Computed values

hybrid DFT (HSE06) gives Ti4InSnC2 [P-6m2] (on the lattice of Ti4InAlC2) a calculated band gap of 0.00 eV.
GW (G₀W₀@HSE06) gives BaZnOS [P6_3mc] a calculated band gap of 4.20 eV. Experimentally, BaZnOS (Cmcm) has a band gap of 3.9 eV (powder, diffuse reflectance).
HSEsol gives IrAs2 [P2_1/c] (on the lattice of CoAs2) a calculated band gap of 1.56 eV. When unstrained IrAs2 (arsenopyrite type, P21/c) is measured, the optical gap is 1.0 eV (powder, 298 K, approximate value, diffuse reflectance).
AM05 gives CsRbCaCl4 [I4mm] (+2.4% biaxial strain in the (001) plane, other dimensions held) a calculated band gap of 4.92 eV.
WC gives HfGaZn [Imma] a calculated band gap of 0.00 eV.
hybrid DFT (HSE06) gives C54 RuAl2 (+0.5% biaxial strain in the (100) plane) a calculated band gap of 0.55 eV. As measured, unstrained RuAl2 (Fddd) has a band gap of 0.3 eV (polycrystal, 95% dense, Arrhenius fit of resistivity above 500 K).
hybrid DFT (HSE06) gives Mg6NiPtPd4 [I4/mmm] (+1.6% uniaxial strain along [001], other dimensions held) a calculated band gap of 0.00 eV.
HISS predicts that Sn2Si3 [Imm2] (at 6 GPa) (remark: doubtful) has a calculated band gap of 0.22 eV.
HSE12s predicts that HfZr5N2 [C2] has a calculated band gap of 0.00 eV.
DFT (PBEsol) predicts that Hf2TiMnAl3 [P6mm] (+1% uniaxial strain along [11-20]) has a calculated band gap of 0.00 eV.
SCAN0 predicts that Li2BeGeSe4 [I-4] (on the lattice of Li2BeSiSe4) has a calculated band gap of 3.70 eV.
hybrid DFT (HSE06) gives Te2SeSO8 [Cm] a calculated band gap of 4.22 eV.
DFT (r2SCAN) predicts that CuAsS [P-3m1] has a calculated band gap of 0.00 eV.
hybrid DFT (HSE06) predicts that OsP4 [C2221] has a calculated band gap of 1.39 eV. As measured, OsP4 (r, CdP4 type, P21/c) has a band gap of 0.4 eV (powder, 300 to 500 K, thermal gap, twice the resistivity activation energy, resistivity vs temperature).
WC gives PtIrCu2 [Fm-3m] a calculated band gap of 0.00 eV.
HSEsol gives TiVSi [P4/nmm] (-1% uniaxial strain along [100]) a calculated band gap of 0.00 eV.
hybrid DFT (HSE06) gives Na4AgF4Br [Cm] a calculated band gap of 4.10 eV.
hybrid DFT (HSE06) predicts that TaVIr2O8 [Immm] (-1% biaxial strain in the (001) plane) has a calculated band gap of 0.00 eV.
hybrid DFT (HSE06) predicts that Li4BrCl3 [Amm2] has a calculated band gap of 6.51 eV.
optB88-vdW predicts that NbS2 [R-3m] (-1.5% biaxial strain in the (0001) plane) has a calculated band gap of 0.00 eV. Measurements on unstrained NbS2 (phase not stated) find a band gap of 0 eV (a metal, no gap).
DD-PBE0 predicts that InSbO4 [Cmcm] (on the lattice of InAsO4) has a calculated band gap of 3.55 eV.
GW (G₀W₀@PBEsol) predicts that BaMgTe2 [Cmcm] has a calculated band gap of 2.33 eV.
WC predicts that LaScAl2 [P4/mmm] has a calculated band gap of 0.00 eV.
DFT-LDA predicts that InN [F-43m] (at 2.5 GPa) has a calculated band gap of 0.00 eV. In experiments on InN (zincblende, F-43m) at ambient pressure, the band gap is 0.61 eV (direct).
HSE06+D3(BJ) gives Y2Cl2I3Br [P1] a calculated band gap of 3.71 eV.
DD-RSH-CAM predicts that Al2Ga2SbAs3 [Pmm2] has a calculated band gap of 1.24 eV.
BEEF-vdW gives V4NiZn [P4/mmm] a calculated band gap of 0.00 eV.
hybrid DFT (HSE06) gives GeS2 [Fdd2] (-0.8% uniaxial strain along [010]) a calculated band gap of 3.51 eV. Experiment gives unstrained GeS2 (amorphous) an optical gap of 3.07 eV.
HLE16 gives InGa5Sb3As3 [P3m1] a calculated band gap of 0.00 eV.
PBEsol+SOC gives La2AsTe [R3m] a calculated band gap of 0.00 eV.
M06-HF predicts that Ag2BiGaO4 [P-3m1] has a calculated band gap of 9.00 eV.
DFT-LDA predicts that Zn2GeO4 [I-42d] has a calculated band gap of 1.94 eV. In the lab, Zn2GeO4 (willemite, R-3) shows a band gap of 4.6 eV.